orthorhombic TiRh$_2$CuAl$_8$ [Cmmm] by GGA-PBE → computed energy band gap 0.0 eV
tetragonal ThPd$_2$Ge$_2$ [I4/mmm] by r²SCAN → mean atomic volume 19 Å^3/atom
trigonal Zr$_2$S$_3$Te [P3m1] by PBE+D3(BJ) → formation energy per atom -1.3 eV atom⁻¹
monoclinic ScB$_7$N$_8$ [Cm], +3% strain along the [010] axis, no transverse cell relaxation by PBE+D3(BJ) → ΔE vs. the undeformed cell 18.03 meV per atom, uniaxial stress (+ tensile, − compressive) 20.10 GPa
rhombohedral MgCdZn$_3$Se$_5$ [R3m], at the lattice parameters of MgCdZn$_3$S$_5$ by GGA-PBEsol → mean nearest-neighbor separation 2.360 Å, mean bond length between the Se site and its 4 nearest neighbours 2.390 Å
L11 NiCu by revPBE (remark: doubtful) → near-Fermi-level density of states (DOS, window half-width ≈ 0.2 eV) 0.909 states/eV per atom, near-E$_F$ spin polarization -19.07 %
monoclinic Fe$_2$Co$_3$PtNi$_6$ [Pm], ε$_{biax}$ = -2% in the (010) plane by GGA-PBEsol → maximum distance from Co to its first-shell neighbors 2.553 Å, out-of-plane strain normal to (010) 2.453 %
tetragonal SrCaTi$_2$O$_6$ [I$\bar{4}$2m], +1.5% [100]/[001] shear strain by MACE-MPA-0 (machine-learned potential) → wavenumber of the lowest-lying optical phonon at the Brillouin zone centre (negative if imaginary) -56.07 cm^-1
tetragonal ScMn$_4$Al$_8$ [I4/mmm] by GGA-PBE → near-Fermi-level density of states (DOS, window half-width ≈ 0.4 eV) 0.664 states/eV per atom
Zn2SeTe [P3m1] by PET-MAD-S 1.6 (machine-learned potential) → formation energy per atom -0.7 eV atom⁻¹
rhombohedral NiBi$_2$SnO$_6$ [R3] by SevenNet-0 (machine-learned potential) → B$_0$ 85 GPa
hexagonal SbBN$_2$ [P$\bar{6}$m2] by rev-vdW-DF2 → crystal density 5.503 g/cm3, mean nearest-neighbor separation 1.940 Å, a 3.360 Å, cell parameter along the c axis 4.958 Å, mean bond length between the Sb site and its 3 nearest neighbours 1.940 Å
4H-zinc sulfide, ε$_{biax}$ = +3.6% in the (0001) plane by DFT-LDA → ΔE vs. the undeformed cell 23.66 meV per atom, average in-plane stress (σ$_{xx}$ + σ$_{yy}$)/2 (tensile > 0) 5.285 GPa
cubic lead iron tantalate (Pb$_2$FeTaO$_6$) [Fm$\bar{3}$m], uniaxial strain ε = +1% along [111] by SevenNet-l3i5 (machine-learned potential) (remark: not the ground state) → ΔE vs. the undeformed cell 0.822 meV per atom, uniaxial stress (+ tensile, − compressive) 1.994 GPa
monoclinic Al$_3$AsSb$_2$ [Cm] by GGA-PBE (remark: doubtful: it includes the strain energy of another functional's geometry) → formation energy per atom -0.2 eV atom⁻¹
TiV2NbO8 [C2/m] by GGA-PBE → a 9.348 Å, lattice constant b 5.925 Å, cell parameter along the c axis 4.674 Å, crystal density 4.756 g/cm3, mean nearest-neighbor separation 1.964 Å, cell angle beta (conventional cell) 90.34 degrees
TlPbBr3 [Pm-3m], on the lattice of KPbBr3 by r²SCAN → B$_0$ 21 GPa
tetragonal magnesium chloride (MgCl$_2$) [P4$_2$/mnm] by HSE06@PBE → computed energy band gap 5.9 eV [measured: MgCl2 (R-3m): band gap = 9.2 eV]
zinc-blende magnesium telluride by GGA-PBEsol → ν$_{VRH}$ 0.356, polycrystalline longitudinal sound velocity 3.711 km/s, speed of sound (shear waves, polycrystal) 1.757 km/s, θ$_D$^el 182.7 K
monoclinic Pb$_2$Sn$_4$SSe$_5$ [Cm], uniaxial strain ε = -0.5% along [001] by MACE-MPA-0 (machine-learned potential) → mean atomic volume 28 Å^3/atom
ZrO2 [P42/nmc] by GGA-PBEsol → average electron effective mass 0.79 m_e
rhombohedral scandium aluminate (ScAlO$_3$) [R32], at the lattice parameters of GaAlO$_3$ by AM05 → computed E$_g$ (direct) 4.565 eV
monoclinic TlInN$_2$ [Cm], +4.5% [001]/[010] shear strain by DFT-LDA → ΔE vs. the undeformed cell 4.646 meV per atom, shear stress component 2.054 GPa
SnCO4 [Cc], +2% biaxial strain in the (001) plane by HSE06@PBE → computed E$_g$ (direct) 4.188 eV
tetragonal In$_2$GaAlN$_4$ [P$\bar{4}$m2] by r²SCAN → mean atomic volume 13 Å^3/atom
rhombohedral YTlO$_3$ [R32] by GGA-PBEsol (remark: without LO-TO splitting) → ω$_{max}$(Γ) 547 cm^-1
orthorhombic Sn$_2$GeSiO$_8$ [Cmm2], uniaxial strain ε = -4.5% along [001] by SevenNet-0 (machine-learned potential) → ΔE vs. the undeformed cell 25.17 meV per atom, uniaxial stress (+ tensile, − compressive) -17.32 GPa
In3GaO6 [R3], -3% biaxial strain in the (0001) plane by GGA-PBE → a 5.291 Å, cell parameter along the c axis 14.87 Å, crystal density 7.050 g/cm3, mean nearest-neighbor separation 2.050 Å, shortest bond length from In to its first coordination sphere 2.107 Å, maximum distance from In to its first-shell neighbors 2.284 Å
rhombohedral BeAu$_4$O$_6$ [R$\bar{3}$m] by optB88-vdW → mean atomic volume 15 Å^3/atom
tetragonal HfZrSiGeO$_8$ [I$\bar{4}$], +2.25% [110]/[001] shear strain by PET-OMAD-S (machine-learned potential) → ΔE vs. the undeformed cell 1.211 meV per atom, shear stress component 1.705 GPa
cubic perovskite calcium titanate, 2.5 GPa by PET-OMat-S (machine-learned potential) → B$_0$ 185 GPa [measured: CaTiO3 (orthorhombic perovskite, Pnma) at ambient pressure: bulk modulus = 170.9 GPa (single crystal, single-crystal XRD equation of state)]
NiAs-type chromium antimonide by WC → net magnetization 1.4 μB per atom